[r2SCAN+U+rVV10] 1T-manganese dioxide (P-3m1, no. 164): theoretical least direct gap = 2.27 eV [measured: MnO2 (P42/mnm): band gap = 0.26 eV (powder)]
[HSE06 hybrid DFT] SnKAs (P63mc, no. 186): theoretical least direct gap = 0.83 eV
[r2SCAN meta-GGA] TiGd2PbO6 (Cmc21, no. 36): theoretical least direct gap = 3.76 eV
[r2SCAN0] MgBa2F6 (P-3m1, no. 164): theoretical least direct gap = 11.18 eV, density = 5.42 g/cm³, energy above competing phases = 8 meV/atom